Calculated properties

r2SCAN+SOC predicts that In4GaAlSb6 [C2] (remark: doubtful: it includes the strain energy of another functional's geometry) has a formation enthalpy of 0.02 eV per atom. TM gives ordered CdS0.4Se0.6 [C2] (remark: doubtful: it includes the strain energy of another functional's geometry) a formation enthalpy of -0.55 eV per atom. HSE06 predicts that ZrBi [P4/nmm] (remark: doubtful: it includes the strain energy of another functional's geometry) has a formation enthalpy of -0.45 eV per atom. optB88-vdW gives D024 ZrPd3 (remark: doubtful: it includes the strain energy of another functional's geometry) a formation enthalpy of -0.82 eV per atom. When it is measured, the formation enthalpy is -337.6 kJ/mol (powder, direct synthesis calorimetry). r²SCAN gives LaAuO3 [P2_1/m] a formation enthalpy of -2.07 eV per atom. r²SCAN gives Ti5NbCo4 [P4/mmm] a formation enthalpy of -0.33 eV per atom. PBEsol predicts that Ti4Zn2AlGa5 [Cm] has a formation enthalpy of -0.47 eV per atom. HSE06 predicts that Y6Ga2Al [P-62m] (remark: doubtful: it includes the strain energy of another functional's geometry) has a formation enthalpy of -0.42 eV per atom. HSE06 predicts that ordered Mg0.4Cd0.4Zn0.2S [Cm] has a formation enthalpy of -1.13 eV per atom. r2SCAN+rVV10 predicts that ordered Sn1.5Ge0.5O3 [R3] has a formation enthalpy of -1.64 eV per atom. SevenNet-0 (machine-learned potential) gives ilmenite-type ZnSiO3 [R-3] a formation enthalpy of -2.16 eV per atom. In the lab, ZnSiO3 (phase not stated) shows a formation enthalpy of -1260 kJ/mol (298 K). OFR2 predicts that InSn2 [I4/mmm] has a formation enthalpy of 0.11 eV per atom. SevenNet-0 (machine-learned potential) predicts that La2BiSbO8 [I-4] has a formation enthalpy of -2.18 eV per atom. PBEsol gives FeRu2Ni2Cu [C2] (remark: not the ground state) a formation enthalpy of 0.18 eV per atom. LDA predicts that Mg6In2Ga [P-62m] (remark: doubtful: it includes the strain energy of another functional's geometry) has a formation enthalpy of -0.11 eV per atom. MACE-MPA-0+D3(BJ) (machine-learned potential) gives Lu5ScIrO12 [P1] a formation enthalpy of -3.29 eV per atom. PBEsol gives ordered Ba0.25Sr0.25Ca0.5AuIn [C2/m] a formation enthalpy of -0.64 eV per atom. r²SCAN gives BaCuSn3 [I4mm] (remark: doubtful: it includes the strain energy of another functional's geometry) a formation enthalpy of -0.41 eV per atom. vdW-DF-cx predicts that LaY2In [I-4m2] (remark: doubtful: it includes the strain energy of another functional's geometry) has a formation enthalpy of -0.27 eV per atom. BEEF-vdW gives Fe2Co5RuGa8 [I4/mmm] (remark: doubtful: it includes the strain energy of another functional's geometry) a formation enthalpy of -0.19 eV per atom. LDA predicts that Zr2PtGa2 [P4/mbm] (remark: doubtful: it includes the strain energy of another functional's geometry) has a formation enthalpy of -0.88 eV per atom. HSE06 predicts that ordered CdSi0.5Ge0.5P0.5As1.5 [P1] has a formation enthalpy of -0.19 eV per atom. PBEsol predicts that CoPt6Ni5 [Cmmm] has a formation enthalpy of -0.09 eV per atom. LDA predicts that Pb4CdS5 [I4/m] (remark: doubtful: it includes the strain energy of another functional's geometry) has a formation enthalpy of -0.58 eV per atom. r²SCAN gives Y3Cu2In3 [P-62m] a formation enthalpy of -0.50 eV per atom. rVV10 predicts that an isolated sheet of NbV3Te8 [R-3m] (1 monolayer) has a formation enthalpy of -0.15 eV per atom. PBEsol predicts that Hf6MnAs2 [P-62m] has a formation enthalpy of -0.63 eV per atom. HSE06 predicts that Ti3Mo2Ni [P4/mmm] has a formation enthalpy of -0.14 eV per atom. r²SCAN gives D011 nickel trialuminide a formation enthalpy of -0.42 eV per atom. In the lab, it shows a formation enthalpy of -36 kcal/mol (orthorhombic, 298 K). vdW-DF3-opt1 gives ordered InSe0.5S0.5 [Pmn2_1] (remark: doubtful: it includes the strain energy of another functional's geometry) a formation enthalpy of -0.55 eV per atom. HSE06 predicts that Ir7Rh3 [C2/m] (remark: doubtful: it includes the strain energy of another functional's geometry) has a formation enthalpy of -0.01 eV per atom. SCAN+rVV10 predicts that BaRhCu2 [R-3m] (remark: doubtful: it includes the strain energy of another functional's geometry) has a formation enthalpy of -0.10 eV per atom.